First-principles data

Crystal, Space group, System, Method, Remark, Result, experiment
tetragonal In2PAs, P-4m2, +3% shear strain between [110] and [001], DFT (PBEsol), -, total energy per atom referenced to zero strain 2.790 meV atom⁻¹; stress in shear 1.110 GPa, -
LaFe4P12, Im-3, -1% biaxial strain in the (001) plane, MACE-MPA-0 (machine-learned potential), -, volume per atom 13.9 Å³/atom, unstrained LaFe4P12 (Im-3): volume = 14.13 Å³/atom (diffraction)
Sn2SO, -, "freestanding sheet, -2% biaxial strain in its plane", SCAN, doubtful, electron affinity 3.59 eV, -
trigonal PbSiC2, P3m1, P3m1 order with 12% unlike pairs, DFT (PBE), -, volume per atom 14.4 Å³/atom, -
cubic AlAs, -, -1% uniaxial strain along [111], GW (G₀W₀@PBE), -, theoretical bandgap energy 2.01 eV, unstrained AlAs (F-43m): band gap = 2.15 eV (300 K)
orthorhombic MoW, Cmmm, -, EAM (force field), -, relative energy E_rel (reference: Ama2 structure) -76.24 meV atom⁻¹, -
BaSr3F8, R-3m, -, PET-MAD-S 1.6+D3(BJ) (machine-learned potential), -, lowest zone-center optical phonon frequency (negative if imaginary) 58.18 cm^-1, -
3C-SiC, -, +1.5% biaxial strain in the (110) plane, DFT (PBE), -, total energy per atom referenced to zero strain 7.644 meV atom⁻¹; ⟨σ_∥⟩ (tension positive) 7.785 GPa, -
rhombohedral MnSiO3, R3c, at 2.5 GPa, DFT (PBE), -, largest atomic spin magnetic moment 4.850 μB, -
WMoCSi, Pmm2, -, DFT (PBE), without LO-TO splitting, ω_max(Γ) 553 cm^-1, -
Ge2SiN4, R3m, -, hybrid DFT (HSE06), -, theoretical bandgap energy 3.24 eV, -
phenacite-type Ge3N4, -, -, r2SCAN+D3(BJ), -, static dielectric constant ε_0 9.3, Ge3N4 (amorphous): static permittivity = 8 (CVD film)
hexagonal GaInS2, P-6m2, -0.75% uniaxial strain along [1-100], PBE+D3(BJ), -, a 3.714 Å; lattice parameter c 15.86 Å; density 4.340 g cm⁻³; mean NN distance 2.440 Å; d_min(S–first shell) 2.384 Å; maximum first-shell S–neighbour separation r_max 2.498 Å, -
CdSSe4, Pmn21, -, DFT (PBEsol), -, lowest zone-center optical phonon frequency (negative if imaginary) -39.51 cm^-1, -
trigonal Sr2BaO3, P-3m1, -2% uniaxial strain along [0001], SevenNet-l3i5 (machine-learned potential), -, lowest zone-center optical phonon frequency (negative if imaginary) 68.16 cm^-1, -
hexagonal WTaN2, P-6m2, -, SCAN, doubtful: it includes the strain energy of another functional's geometry, formation energy from the elements -0.66 eV atom⁻¹, -